DFT results

## MgGaAl (space group I41/amd), (001) surface
r2SCAN meta-GGA results
work function: 3.6 eV

## orthorhombic AgInS₂
DD-r²SCANH with spin-orbit coupling results
theoretical band gap: 1.9 eV
measured: band gap = 2.01 eV (10 K, photoluminescence)

## BaCa₅O₆ (barium calcium oxide) (space group C2/m)
r2SCAN meta-GGA results
theoretical band gap: 3.7 eV

## CaCu₂Si₂ (calcium copper silicide) (space group I4/mmm), (101) surface plane
GGA-PBEsol results
surface energy: 1.4 J/m2

## Zr3O3N2 (space group Cmcm), (110) surface
r2SCAN meta-GGA results
surface energy: 1.1 J/m2

## InS (space group Pnnm)
HSE06 hybrid DFT results
complexity factor of the holes in HSE06: 2.3
hole mass in HSE06, in the lightest direction: 0.35 mₑ
hole mass in HSE06, in the heaviest direction: 1.18 mₑ
least vertical distance from the holes' band to the next, near its edge, in HSE06: 0.51 eV
assured complexity factor of the holes in HSE06: 2.3
assured density-of-states mass of the holes in HSE06: 1.00 mₑ

## Ge1 Sc4 Te3 (space group Cmmm), (201) surface plane
r2SCAN meta-GGA results
surface energy: 0.5 J/m2

## Li₆Cd₃In intermetallic (space group P2₁/m)
r2SCAN meta-GGA results
energy of formation: -0.3 eV/atom